Computed values

r2SCAN gives melilite-type La2Be2GeO7 (remark: without LO-TO splitting) a highest zone-center phonon of 927 cm-1. r2SCAN predicts that B (space group Pnnm) (remark: without LO-TO splitting) has a highest zone-center phonon of 1183 cm-1. Experiment gives B (R-3m) a highest zone-centre phonon of 1185 cm⁻¹ (single crystal, Raman). r²SCAN+U predicts that MgNi2IrO6 (space group R3) (remark: without LO-TO splitting) has a highest zone-center phonon of 698 cm-1. r²SCAN+U gives NiRh2O4 (space group I41/amd) (remark: has imaginary modes; without LO-TO splitting) a highest zone-center phonon of 613 cm-1. r2SCAN gives RbSnIO6 (space group P6322) (remark: without LO-TO splitting) a highest zone-center phonon of 702 cm-1. r²SCAN+U gives Ga4V2O9 (space group P-3c1) (remark: without LO-TO splitting) a highest zone-center phonon of 706 cm-1. PBEsol+U predicts that pyrochlore In2Ru2O7 (remark: without LO-TO splitting) has a highest zone-center phonon of 750 cm-1. r2SCAN predicts that K3NbO(HF2)F5 (space group C2/c) (remark: has imaginary modes; without LO-TO splitting) has a highest zone-center phonon of 1562 cm-1. r2SCAN gives CaRuO4 (space group P-1) (remark: without LO-TO splitting) a highest zone-center phonon of 840 cm-1. r2SCAN gives Na6ZnSn2 (space group C2/m) (remark: without LO-TO splitting) a highest zone-center phonon of 237 cm-1. r²SCAN+U gives MnInWO6 (space group P42nm) (remark: has imaginary modes; without LO-TO splitting) a highest zone-center phonon of 846 cm-1. r2SCAN gives Ca3Ga3SbSi2O14 (space group P321) (remark: without LO-TO splitting) a highest zone-center phonon of 996 cm-1. r²SCAN+U+rVV10 predicts that Al2TiBr8 (space group C2/c) (remark: without LO-TO splitting) has a highest zone-center phonon of 439 cm-1. r²SCAN+rVV10 predicts that Zr2TiSe6 (space group C2/m) (remark: without LO-TO splitting) has a highest zone-center phonon of 274 cm-1. r2SCAN predicts that Th(SO4)(OH)2 (space group Pnma) (remark: without LO-TO splitting) has a highest zone-center phonon of 3737 cm-1. r2SCAN predicts that Cs2B12H12 (space group Fm-3) (remark: without LO-TO splitting) has a highest zone-center phonon of 2587 cm-1. r²SCAN+U predicts that Ni3B7O13I (space group F-43c) (remark: without LO-TO splitting) has a highest zone-center phonon of 1243 cm-1. r2SCAN predicts that CuAs2O6 (space group C2/m) (remark: without LO-TO splitting) has a highest zone-center phonon of 764 cm-1. r2SCAN predicts that CaSO4 (space group P6222) (remark: without LO-TO splitting) has a highest zone-center phonon of 1173 cm-1. When CaSO4 (Cmcm) is measured, the highest zone-centre phonon is 1160 cm⁻¹ (Raman). r2SCAN gives NiGaS2 (space group I212121) (remark: without LO-TO splitting) a highest zone-center phonon of 370 cm-1. r²SCAN+rVV10 gives In3Te2Se (space group I4/mmm) (remark: without LO-TO splitting) a highest zone-center phonon of 131 cm-1. r²SCAN+rVV10 gives PbSO4 (space group Pnma) (remark: has imaginary modes; without LO-TO splitting) a highest zone-center phonon of 1251 cm-1. When it is measured, the highest zone-centre phonon is 1157 cm⁻¹ (Raman). r2SCAN predicts that K2P2O5F2 (space group C2/c) (remark: without LO-TO splitting) has a highest zone-center phonon of 1286 cm-1. r2SCAN gives MgH4C4O6 (space group C2/c) (remark: without LO-TO splitting) a highest zone-center phonon of 3256 cm-1. r²SCAN+U predicts that YScCr2O8 (space group F222) (remark: without LO-TO splitting) has a highest zone-center phonon of 908 cm-1. r2SCAN gives La4O4Se2S (space group Amm2) (remark: without LO-TO splitting) a highest zone-center phonon of 477 cm-1. r²SCAN+rVV10 predicts that Sb2F7 (space group P21/m) (remark: without LO-TO splitting) has a highest zone-center phonon of 666 cm-1. r2SCAN predicts that AgAlP2S6 (space group Fdd2) (remark: without LO-TO splitting) has a highest zone-center phonon of 615 cm-1. r²SCAN+rVV10 predicts that CdZn3Se4 (space group P-4m2) (remark: without LO-TO splitting) has a highest zone-center phonon of 234 cm-1. r2SCAN predicts that K3Sn(HF2)F6 (space group C2/c) (remark: has imaginary modes; without LO-TO splitting) has a highest zone-center phonon of 1551 cm-1. r2SCAN gives Pb2ZrTiO6 (space group P4mm) (remark: has imaginary modes; without LO-TO splitting) a highest zone-center phonon of 809 cm-1. r²SCAN+U+rVV10 gives CrI2 (space group C2/m) (remark: without LO-TO splitting) a highest zone-center phonon of 234 cm-1.